β-NaCaAlF6: calculated and measured properties

Volume. Calculations give 12.7 Å³/atom with r2SCAN0, 13.11 Å³/atom with PBE0 and 12.88 Å³/atom with r2SCAN. In the lab it is 12.95 Å³/atom (diffraction).